| Formula | Symmetry | Case | experimental value | Functional | Remark | Result |
|---|---|---|---|---|---|---|
| MnNbVO6 | P1 | on the lattice of CuNbVO6 | - | HSE06 | - | maximum site-projected spin moment 3.525 Bohr magnetons |
| scandium titanium selenide Sc2TiSe4 | Cmmm | - | - | LDA | doubtful: the smearing may have much effect on the result | maximum site-projected spin moment 0.000 Bohr magnetons |
| ruthenium cobalt lead oxide RuCoPbO6 | P312 | at a pressure of 8 GPa | - | HSE06 | - | maximum site-projected spin moment 1.760 Bohr magnetons |
| nickel zirconium fluoride NiZrF6 | R-3 | - | - | HSE06 | - | maximum site-projected spin moment 1.814 Bohr magnetons |
| V2Se5 | C2/c | - | - | r2SCAN | - | maximum site-projected spin moment 1.962 Bohr magnetons |
| Cs2VMnF6 | Fm-3m | on the lattice of Rb2VMnF6 | - | LDA | - | maximum site-projected spin moment 4.786 Bohr magnetons |
| Nb-Co-Pb compound NbCoPb | F-43m | lattice fixed to that of NbIrPb | - | rSCAN | - | maximum site-projected spin moment 0.000 Bohr magnetons |
| tungsten vanadium sulfide WV3S8 | P-6m2 | lattice fixed to that of WMo3S8 | - | HISS | - | maximum site-projected spin moment 1.140 Bohr magnetons |
| manganese oxide MnO | P63mc | lattice fixed to that of CdO | unstrained MnO (Fm-3m): ordered moment 4.8 μB (for Mn) | PBEsol | - | maximum site-projected spin moment 4.295 Bohr magnetons |
| rhombohedral perovskite AlO3Pr | - | - | - | r2SCAN | - | maximum site-projected spin moment 1.926 Bohr magnetons |
| silver manganese gallium selenide AgMn2GaSe4 | I-42m | - | - | PBE0 | not the ground state | maximum site-projected spin moment 4.577 Bohr magnetons |
| HfS3Se3V2 | P3m1 | - | - | HSE06+D3(BJ) | - | maximum site-projected spin moment 1.249 Bohr magnetons |
| Cl5CoFSn | P1 | at a pressure of 0.5 GPa | - | HSE06 | - | maximum site-projected spin moment 2.692 Bohr magnetons |
| wolframite-type MoNiO4 | - | +2% (010) biaxial strain | unstrained MoNiO4 (C2/m): ordered moment 1.62 μB (for Ni, 1.5 K, neutron powder diffraction) | SCAN+rVV10 | not the ground state | maximum site-projected spin moment 1.681 Bohr magnetons |
| calcium vanadium zinc fluoride CaVZnF6 | P312 | +1.2% (0001) biaxial strain | - | r2SCAN | - | maximum site-projected spin moment 2.433 Bohr magnetons; E_strain 1.107 meV/atom; average of the two in-plane principal stresses (tension taken as positive) 1.126 GPa |
| BaLaO6RuSr | R3 | - | - | PBEsol | not the ground state | maximum site-projected spin moment 1.671 Bohr magnetons |
| molybdenum vanadium selenide MoVSe4 | P-6m2 | - | - | HISS | - | maximum site-projected spin moment 1.276 Bohr magnetons |
| indium manganese zinc fluoride In2MnZnF6 | Fm-3m | -2% (110) biaxial strain | - | r²SCAN+rVV10 | - | maximum site-projected spin moment 4.379 Bohr magnetons; E_strain 3.838 meV/atom; average of the two in-plane principal stresses (tension taken as positive) -2.236 GPa |
| Sc-Co compound Sc3Co | P63/mmc | lattice fixed to that of Sc3Sn | - | PBEsol+SOC | - | maximum site-projected spin moment 0.880 Bohr magnetons; maximum absolute m_orb over all atomic sites 0.089 Bohr magnetons |
| sodium nickel oxide Na2NiO2 | P-3m1 | - | - | r2SCAN | - | maximum site-projected spin moment 1.368 Bohr magnetons |
| CuGe3NiO8 | Cm | - | - | PBEsol | - | maximum site-projected spin moment 1.567 Bohr magnetons |
| Ba2CrNbSO5 | I4mm | - | - | PBEsol+SOC | not the ground state | maximum site-projected spin moment 2.706 Bohr magnetons; maximum absolute m_orb over all atomic sites 0.045 Bohr magnetons |
| sodium manganese tin bromide Na2MnSnBr6 | R3 | - | - | rSCAN | - | maximum site-projected spin moment 4.518 Bohr magnetons |
| manganese mercury chloride MnHgCl2 | C2/m | +2.4% (010) biaxial strain | - | PBEsol+SOC | - | maximum site-projected spin moment 4.380 Bohr magnetons; maximum absolute m_orb over all atomic sites 0.003 Bohr magnetons |